Computed values

1. CoPd2Ni5 in Cmmm, orthorhombic: EAM (force field) volume 12.1 Å³ per atom
2. MgMnRhPt in F-43m, cubic: r2SCAN+rVV10 volume 14.5 Å³ per atom
3. Ca3CuN2O in P4/mmm, +3% uniaxial strain along [001]: HSE06 volume 15.2 Å³ per atom
4. ScAgCr2O8 in I-4m2, tetragonal, at a pressure of 4 GPa: PBEsol volume 11.8 Å³ per atom
5. C14 TaCo2 in P63/mmc: PET-OMat-S (machine-learned potential) volume 12.6 Å³ per atom; vs experimental value: TaCo2 (Fd-3m): volume = 12.59 Å³/atom (diffraction)
6. Pd3Ag2Bi in Cmmm, orthorhombic: optB88-vdW volume 18.1 Å³ per atom
7. Pb3Mg2Se5 in R-3m: r2SCAN volume 25.8 Å³ per atom
8. PbSnTeSe in Pmm2, -1% uniaxial strain along [100]: PBEsol volume 30.0 Å³ per atom
9. TaNbSn4 in I422, tetragonal, +1.5% isotropic strain within the (110) plane: HSE12s volume 22.6 Å³ per atom
10. HfMnAu6 in C2/m, monoclinic, uniaxially strained by +3.6% along [010]: PBEsol volume 17.1 Å³ per atom
11. cubic LaCuO3, at a pressure of 4 GPa: r2SCAN+SOC volume 11.1 Å³ per atom; vs experimental value: LaCuO3 (P4/mmm) at ambient pressure: volume = 11.59 Å³/atom (diffraction)
12. dicobalt boride (Co2B) in I4/mcm, tetragonal, uniaxially strained by -1% along [110]: PBEsol volume 8.4 Å³ per atom; vs experimental value: unstrained Co2B (I4/mcm): volume = 8.85 Å³/atom (diffraction)